Ca4GaGe (P4/mmm) by r²SCAN → E_form -0.49 eV/atom
tungsten dioxide (WO2) (P2_1/c) by r2SCAN+U → maximum atomic magnetic moment μ_max 0.62 μB, μ0M 0.00 T
Cu3AuO4 (P2/m) by r²SCAN → average volume per atom 11.8 Å^3/atom
BaLa5Sb6 (C2/m) by r²SCAN → average formation energy E_f for a vacancy set 1.75 eV
Hg3Zn3Se4S2(001) surface (C2) by r2SCAN+rVV10 (remark: may be polar) → surface energy per unit area 1.08 J/m2
Rb2Y2Ti3O10 (P2_1/c) by r²SCAN → compression modulus 94 GPa
Ag2ZnO2 (P4_12_12) by HSE06 → calculated E_gap 1.29 eV
Y2Pd6B(10-11) surface (R-3m) by PBEsol → workfunction 4.50 eV
TlHg3TiTa3O14 (R-3m) by r2SCAN+rVV10 → G 74 GPa, modulus of elasticity in tension 196 GPa
Ba4Sr5Mn8TiO27 (R3m) by HSE06 → calculated E_gap 3.77 eV
HfTi3O8(102) surface (P2_1) by r²SCAN → molecular CH4 adsorption energy (DFT, r2SCAN) -0.29 eV
willemite-type zinc germanate by r²SCAN → compression modulus 122 GPa; vs measured: bulk modulus 117.8 GPa (powder, 295 K, synchrotron X-ray diffraction in a diamond anvil cell)
Ba2NiNbO6 (P6_3/mmc) by r2SCAN+U → compression modulus 145 GPa
Li2Mg3Hg3SiS9 (Cm) by r²SCAN → theoretical density 4.09 g/cm^3, E_hull (compound itself excluded from the hull) 53 meV/atom, cohesive energy 3.27 eV/atom
Tl3Sc5O12 (R3) by r²SCAN → average volume per atom 13.0 Å^3/atom
W15Tc (Pm-3m) by r²SCAN → E_form 0.02 eV/atom